Simulation summary

Formula & Symmetry & Case & Theory & Remark & Result & experimental value \\
\hline
InAsS4 & I-4, tetragonal & - & GGA-PBEsol & - & static dielectric constant 10.6 & - \\
Zn4SnGe3N8 & P1, triclinic & - & TM & doubtful: it includes the strain energy of another functional's geometry & energy of mixing from ZnGeN2 and ZnSnN2 in the Pna21 structure 11.05 meV/atom & - \\
Ta3MoGe2C2 & P3m1, trigonal & - & MACE-MPA-0 (machine-learned potential) & - & formation energy -0.41 eV/atom & - \\
HfMoSn2S8 & C2/m, monoclinic & - & PET-OMat-S (machine-learned potential) & - & bulk modulus 33 GPa & - \\
TlInSeCl6 & I-4, tetragonal & - & r²SCAN & - & volume 27.0 Å³/atom & - \\
MgHgZn2Te4 & P3m1, trigonal & - & GGA-PBEsol & - & bulk modulus 43 GPa & - \\
BaAu2Sn2 & P21/m & - & TM & - & volume 25.5 Å³/atom & BaAu2Sn2 (P4/nmm): volume = 25.76 Å³/atom (273 K, diffraction) \\
BaSrAuGa & R3m, rhombohedral & - & DFT-LDA & - & formation energy -0.55 eV/atom & - \\
CaIrRuGe2 & I-4m2 & - & PET-OMAD-S (machine-learned potential) & - & formation energy -0.62 eV/atom & - \\
CaSrBiAsO6 & R3, rhombohedral & - & r²SCAN & - & formation energy -2.11 eV/atom & - \\
Ga3Al2As4Sb & Imm2, orthorhombic & - & PET-OMat-S (machine-learned potential) & - & volume 24.9 Å³/atom & - \\
MnGa2Se4 & I-4 & -2.4% biaxial strain in the (001) plane & PET-OMat-S (machine-learned potential) & - & lowest optical phonon at the zone centre (negative if imaginary) 67.72 cm⁻¹ & - \\
LaRh2Pt3 & Cmmm, orthorhombic & - & HSE12s & - & density of states within about 0.4 eV of the Fermi level 0.520 states/eV per atom & - \\
NbNiAl2 & Pmmn, orthorhombic & - & HSEsol & - & density of states within about 0.2 eV of the Fermi level 0.384 states/eV per atom & - \\
Al5PBi2Sb2 & R3m, rhombohedral & biaxially strained by +1.6% in the (0001) plane & HISS & - & calculated band gap 0.73 eV & - \\
Ni4GaAlSn2 & Pmmm, orthorhombic & - & GGA-PBEsol & - & bulk modulus 148 GPa & - \\